DFT results

* Ni3S4 (Fd-3m): vdW-DF-cx lattice constant a 9.353 Å [measured: a = 9.48 Å]
* CaC2-type LuC2 (I4/mmm, #139): MS2 lattice constant a 3.546 Å, lattice constant c 6.016 Å [measured: a = 3.563, c = 5.964 Å (diffraction)]
* corundum-type Ti2O3 (R-3c): revTPSS lattice constant a 5.088 Å, lattice constant c 13.879 Å [measured: a = 5.15 Å (rhombohedral)]
* Hg2SO4 (P2/c, #13): MS2 lattice constant a 6.280 Å, lattice constant b 4.505 Å, lattice constant c 8.426 Å, cell angle β 92.19 degrees [measured: a = 6.277, b = 4.429, c = 8.36 Å (single crystal, 295 K, single-crystal X-ray diffraction, on the paper's own axes)]
* Cu2MnAl Heusler alloy (Fm-3m, #225): PBE+D3 lattice constant a 5.844 Å [measured: a = 5.949 Å]
* Sc5Sn3 (P63/mcm): DFT-HSE06 lattice constant a 8.405 Å, lattice constant c 6.094 Å [measured: a = 8.35, c = 6.055 Å (diffraction)]
* NaBrO3 (P213, #198): revPBE lattice constant a 7.031 Å [measured: a = 6.707 Å (single crystal, 298.2 K, X-ray diffraction)]
* FeB-type ZrSi: r2SCAN+D3 lattice constant a 6.967 Å, lattice constant b 3.775 Å, lattice constant c 5.292 Å [measured: a = 6.968, b = 3.778, c = 5.291 Å (diffraction, on the paper's own axes)]
* ZrSiS (P4/nmm, #129): rVV10 lattice constant a 3.579 Å, lattice constant c 8.212 Å [measured: a = 3.55, c = 8.07 Å (PbFCl type, X-ray diffraction)]
* Lu (P63/mmc): AM05 lattice constant a 3.459 Å, lattice constant c 5.380 Å [measured: a = 3.505, c = 5.549 Å (hcp, 297 K)]
* Na2Ga2GeS6 (Fdd2): DFT-r2SCAN lattice constant a 12.604 Å, lattice constant b 22.668 Å, lattice constant c 7.312 Å [measured: a = 12.405, b = 22.73, c = 7.274 Å (293 K, diffraction, on the paper's own axes)]
* NaB15 (Imma): DFT-r2SCAN lattice constant a 5.837 Å, lattice constant b 10.263 Å, lattice constant c 8.425 Å [measured: a = 5.847, b = 10.298, c = 8.415 Å (diffraction, on the paper's own axes)]
* chalcopyrite CuGaTe2: DFT-r2SCAN lattice constant a 6.046 Å, lattice constant c 12.029 Å [measured: a = 5.99 Å (298 K)]
* AlOCl (Pmmn): revPBE+D3 lattice constant a 3.150 Å, lattice constant b 3.634 Å, lattice constant c 7.747 Å [measured: a = 3.61, b = 3.62, c = 7.67 Å (diffraction, on the paper's own axes)]
* B1 BaTe: DFT-PBEsol lattice constant a 6.941 Å [measured: a = 6.99 Å (powder, X-ray diffraction)]
* orthorhombic PdSe2: r2SCANh lattice constant a 5.730 Å, lattice constant b 5.876 Å, lattice constant c 8.293 Å [measured: a = 5.741, b = 5.866, c = 7.691 Å (powder, on the paper's own axes)]
* akimotoite (MgSiO3) (R-3, #148): vdW-DF2 lattice constant a 4.834 Å, lattice constant c 13.814 Å [measured: a = 4.728, c = 13.559 Å (ilmenite type)]
* Lu5In3 (P63/mcm, #193): DFT-r2SCAN lattice constant a 8.821 Å, lattice constant c 6.372 Å
* LuAu2 (I4/mmm, #139): vdW-DF2 lattice constant a 3.820 Å, lattice constant c 9.231 Å [measured: a = 3.623, c = 8.875 Å (MoSi2 type)]
* La2ZrS5 (Pnma, #62): DFT-PBE lattice constant a 11.587 Å, lattice constant b 8.224 Å, lattice constant c 7.444 Å [measured: a = 11.478, b = 8.201, c = 7.38 Å (100 K, diffraction, on the paper's own axes)]
* ZnAs (Pbca, #61): AM05 lattice constant a 5.634 Å, lattice constant b 7.207 Å, lattice constant c 7.517 Å [measured: a = 5.673, b = 7.275, c = 7.557 Å (300 K, diffraction, on the paper's own axes)]
* CdI2-type GeI2 (P-3m1): r2SCAN+D3 lattice constant a 4.233 Å, lattice constant c 6.937 Å [measured: a = 4.249 Å (CdI2 type)]
* ScRh3 (Pm-3m): revPBE+D3 lattice constant a 3.860 Å [measured: a = 3.9 Å (Cu3Au type)]
* β-Na2S2: DFT-HSE06 lattice constant a 4.486 Å, lattice constant c 10.270 Å [measured: a = 4.494, c = 10.228 Å (X-ray rotation and powder photographs)]